Calculated properties

| formula | symmetry | system | measured | functional | remark | result |
|---|---|---|---|---|---|---|
| orthorhombic Ca3OSi | Imma | Ta_{Ca} center (10-fold site), 1 in 18 | undoped Ca3OSi (Imma): band gap = 0.87 eV (powder, diffuse reflectance) | HISS | - | calculated widest gap near the Fermi level 0.283 eV; calculated gap between filled and empty levels 0.283 eV; net spin moment of the cell 3 μB; largest spin moment on one atom 1.366 μB |
| bandylite (BClCuH4O4) | - | v_{Cu}^{0} center, 44-atom cell | - | PBEsol+DMFT | - | largest lasting moment of a d shell in the paramagnet 1.189 μB; largest instantaneous moment of a d shell 1.455 μB |
| VMo2TaS8 | Pmm2 | Cr substituting for Mo (site 2 of 2), 1 in 4 | - | DFT-r2SCAN | doubtful: the cells may be in different spin or electronic states, so their differences needn't come from the stated change | density of states within about 0.4 eV of the Fermi level 0.358 states/eV per atom |
| monoclinic AlAs2Ga5N4 | Cm | P_{N} center (site 2 of 4), 1 in 12 | - | DFT-HSE06 | - | calculated gap between filled and empty levels 0.000 eV |
| triclinic Hf3O12Sr4Ti | P-1 | v_{O}^{0} center (site 1 of 6), 40-atom cell | - | DD-RSH-CAM | - | calculated widest gap near the Fermi level 3.888 eV; calculated gap between filled and empty levels 1.775 eV |
| monoclinic Br5SbSr4 | C2/m | (0 1 0) surface plane, 9.2 Å film | - | DFT-HSE06 | - | mean distance to the nearest neighbour 3.042 Å; distance between the film's outermost nuclei 7.735 Å; shortest distance between two atoms 2.942 Å |
| mitrofanovite Pt3Te4 | - | (11-20) surface plane, 6.0 Å film | - | DFT-r2SCAN | - | work function 4.79 eV |
| rhombohedral Ca8Pd6Sr | R-3 | v_{Pd}^{0} center, 30-atom cell, from the pure elements | - | DFT (LDA) | doubtful: it includes the strain energy of another functional's geometry | formation energy 1.68 eV |